First-principles data

Q: What does DFT-PBEsol give for SbGaSO$_{6}$ in P312 (remark: doubtful: two programs disagree under PBEsol)?
A: The lowest optical phonon at the zone centre (negative if imaginary) is -69.09 cm⁻¹.

Q: What does DFT (r2SCAN) give for β-niobium monohydride?
A: The resistivity at 300 K is 9.3 μΩ cm.

When SrCO3 (Pnma) is measured, the volume is 12.76 Å³/atom (diffraction).
Task: estimate the DFT (r2SCAN) result for post-aragonite strontium carbonate in Pmmn.
Answer: volume 11.7 Å³ per atom

Task: estimate the DFT (r2SCAN) result for Cu2GaAlOSe3 in P1.
Answer: volume 18.6 Å³ per atom

Task: estimate the DFT (r2SCAN) result for TaPt$_{2}$ in Cmcm (+3% [001]/[100] shear strain).
Answer: calculated band gap 0.00 eV

Task: estimate the DFT-PBEsol result for PtTe2 in P-3m1.
Answer: elastic Debye temperature 222.1 K

Q: What does MACE-MPA-0 (machine-learned potential) give for Ga$_{2}$O (digallium monoxide) in P6$_{3}$mc (remark: without LO-TO splitting)?
A: The highest zone-center phonon frequency is 455 cm⁻¹.

Task: estimate the hybrid DFT (HSE06) result for AgNi$_{2}$VS$_{4}$ in P-42m (uniaxial [110] strain of +2.4%, laterally clamped).
Answer: net magnetic moment 0.25 μB per atom

Task: estimate the DFT-PBEsol result for HfTiC$_{2}$ in Pmmn.
Answer: resistivity at 300 K 15.9 μΩ cm

Q: What does MACE-MPA-0+D3(BJ) (machine-learned potential) give for In$_{2}$Al$_{5}$As$_{6}$Sb in R3m?
A: The lowest optical phonon at the zone centre (negative if imaginary) is 26.65 cm⁻¹.

Q: What does EAM (force field) give for hcp Ag in P63/mmc (-1% biaxial strain in the (11-20) plane) (remark: without LO-TO splitting)?
A: The highest zone-center phonon frequency is 180 cm⁻¹.

Task: estimate the DFT-PBEsol result for Sc$_{2}$CuAgSn$_{2}$S$_{6}$ in Cm (remark: doubtful).
Answer: mean electronic relative permittivity 12.38 and long-wavelength refractive index (mean over directions) 3.518

Q: What does BEEF-vdW give for Ni5SiAs in P4/mmm?
A: The calculated band gap is 0.00 eV.

Q: What does DFT-PBEsol give for LaWN$_{3}$ (lanthanum tungsten nitride) in Pm?
A: The volume is 12.8 Å³ per atom.

Task: estimate the SevenNet-l3i5 (machine-learned potential) result for MoGeSi in C2/m.
Answer: formation energy -0.30 eV per atom

Task: estimate the DFT-PBEsol result for W$_{2}$PtPd$_{3}$ in Pmm2 (remark: without LO-TO splitting).
Answer: highest zone-center phonon frequency 224 cm⁻¹

Task: estimate the DFT-PBEsol result for Ca4AuGa in P4/mmm (on the lattice of Sr4AuGa).
Answer: resistivity at 300 K 33.5 μΩ cm

Task: estimate the rSCAN result for VMnAl2 in F-43m (-1% uniaxial strain along [110]).
Answer: calculated smallest direct gap 0.604 eV

Task: estimate the DFT (r2SCAN) result for Cd$_{2}$ScZn in F-43m.
Answer: volume 19.2 Å³ per atom

Q: What does MACE-MPA-0 (machine-learned potential) give for Zn$_{2}$OS in I-42d (remark: without LO-TO splitting)?
A: The highest zone-center phonon frequency is 407 cm⁻¹.

Q: What does hybrid DFT (HSE06) give for LaRhGa5 in P4/mmm?
A: The calculated band gap is 0.00 eV.

Q: What does MACE-MPA-0 (machine-learned potential) give for Ba$_{3}$HfZr$_{2}$O$_{9}$ in P-3m1 (+3.38% [0001]/[11-20] shear strain)?
A: The energy relative to the unstrained cell is 5.221 meV/atom and the shear stress is 3.252 GPa.

Q: What does DFT (r2SCAN) give for MgCd$_{3}$SSe$_{3}$ in R3m?
A: The hole mass (harmonic mean over directions) is 0.368 m_e.

Task: estimate the hybrid DFT (HSE06) result for V$_{3}$Fe in Pm-3n.
Answer: density of states within about 0.2 eV of the Fermi level 0.552 states/eV per atom